First-principles data

Sn3Sb2Se6 (space group P-31m) | HSE06 | N(E) within ~0.4 eV of EF 0.098 states/eV per atom
Nb₂HfN (space group P4/nmm), (001) plane strained biaxially by +3%, remaining dimensions unchanged | OFR2 (remark: doubtful: the average over energy may be far from the value at the Fermi level itself, and can even change the other way) | N(E) within ~0.2 eV of EF 0.726 states/eV per atom
B₂PSb (space group R3m), -1% [112̄0] uniaxial strain | SevenNet-l3i5+D3(BJ) (machine-learned potential) | lowest q = 0 optical phonon frequency ν_opt (minus sign if imaginary) 78.69 cm^-1
ferrous pyrophosphate (space group C2/m) | PBEsol | cell volume per atom 11 Å3/atom; vs experiment: Fe2P2O7 (P21/c): volume 11.11 Å³/atom (298 K, diffraction)
AuLa₂LiO₂Se₂ (space group P4̄m2), (001) biaxial strain, ε = +2.4% | vdW-DF-C09 | theoretical band gap 1.3 eV
AuAgRh₂Hf₈ (space group I4/mmm) | r2SCAN | cell volume per atom 20 Å3/atom
RbCs₂Br₃ (space group P3̄m1) | LDA | cell volume per atom 41 Å3/atom
Pt₂Ru (space group P3̄m1) | r2SCAN | cell volume per atom 15 Å3/atom
cobalt monosilicide (space group Pnma), (001) plane strained biaxially by +2.4%, remaining dimensions unchanged | HSE06 | theoretical band gap 0.0 eV
SiGe (space group Pmma) | PET-MAD-S 1.6 (machine-learned potential) | cell volume per atom 21 Å3/atom
SrAgO2 (space group C2/m) | r2SCANh | cell volume per atom 15 Å3/atom
SnRaCl₃F₃ (space group P1) | PBEsol (remark: doubtful: the cell and its end members may not have kept one structure) | ΔH_mix relative to RaSnF₆ (R3̄) and RaSnCl₆ (R3̄) 16.01 meV atom⁻¹